Computed values

InGa2Te2Se in No. 8, +1.5% biaxial strain parallel to (001)
functional: r2SCAN+D3(BJ)
remark: without LO-TO splitting
highest-frequency Γ mode without LO–TO splitting: 278 cm⁻¹

Ti4Zn in No. 139, -2.4% biaxial strain parallel to (100)
functional: HSEsol
calculated band gap: 0.0 eV

Sr2SnO2SeS in Cm, +1% biaxial strain in the (100) plane
functional: r2SCAN
maximum distance from Sn to its first-shell neighbors: 1.983 Å
lattice strain Δd/d0 of the (100) planes: -0.663 %

BaLaAgS3 in Cmcm, -1.5% uniaxial strain along [001]
functional: HSE06
average volume per atom: 26 A^3/atom

CaCN2 in No. 166
functional: WC
average volume per atom: 14 A^3/atom
measured: volume 14.54 Å³/atom (diffraction)

ZrVRu2 in No. 123
functional: PBEsol
magnetization M: 0.1 μB per atom

Ag2SiSeTe2 in No. 36
functional: PBEsol
modulus of rigidity (Hill average): 14.83 GPa
Young's modulus E in the Hill approximation: 40.56 GPa
Poisson's ratio (Hill): 0.368
speed of sound (longitudinal, polycrystalline): 3.487 km s⁻¹
transverse elastic wave velocity in the polycrystal: 1.594 km s⁻¹

La2CdO2 in Fmmm
functional: PBEsol
average volume per atom: 22 A^3/atom